Simulation summary

lithium hexafluoroplumbate (P-31m) | mBEEF (remark: doubtful) | hole conductivity effective mass (directional harmonic mean): 5.786 m₀
La2AlTe (Cmcm), on the lattice of La2InTe | r²SCAN+D4 | N(E) within ~0.2 eV of E_F: 0.684 states/eV per atom
Ba4Mn4Sn3Ge (I4mm) | PBEsol (remark: not the ground state) | volume: 27.9 Å³ per atom
TaZr2W3C3 (P3m1) | AM05 | N(E) within ~0.2 eV of E_F: 0.423 states/eV per atom
In2B5Sb7 (R3m) | r2SCAN | N(E) within ~0.4 eV of E_F: 0.183 states/eV per atom
L12 TiCo3 | LDA (remark: doubtful) | volume: 10.6 Å³ per atom [observed: volume = 11.80 Å³/atom (diffraction)]
Na2ThP2 (P-3m1), +1.5% uniaxial strain along [0001] | r2SCAN | mean transverse strain ε_trans: -0.289 %
CaAg2Se2 (P-3m1) | LDA | ΔH_f: -0.84 eV per atom
Ba3Lu2O7 (I4/mmm), +1% biaxial strain in the (110) plane | HSE06 | theoretical E_g: 0.00 eV
YZrPt4Al2 (P-6m2) | PBEsol | lowest zone-centre optic mode frequency (negative when imaginary): 66.33 cm⁻¹ | ρ_ph(300 K) in the ab plane: 19.60 uOhm cm | phonon-induced electrical resistivity in the c direction at 300 K: 42.40 uOhm cm | electron-phonon coupling constant λ: 0.388 | electronic mean free path ℓ at 300 K: 6.650 nm
PoCl (C2/m), +2.25% biaxial strain in the (001) plane, other dimensions held | rVV10 (remark: without LO-TO splitting) | highest-frequency Γ mode without LO–TO splitting: 220 cm⁻¹
Mg2YPd2 (I4/mmm) | SevenNet-0 (machine-learned potential) (remark: without LO-TO splitting) | highest-frequency Γ mode without LO–TO splitting: 301 cm⁻¹
Co2NbSi2 (I4/mmm), on the lattice of Co2HfSi2 | HSE06 | theoretical E_g: 0.00 eV
HgBe2SSe2 (P3m1) | r²SCAN+D3(BJ)+SOC | hole conductivity effective mass (directional harmonic mean): 0.354 m₀
HfZrSi2O8 (I-4m2) | r2SCAN | static k value: 12.0
ReGe (P213) | HSEsol | theoretical E_g: 0.00 eV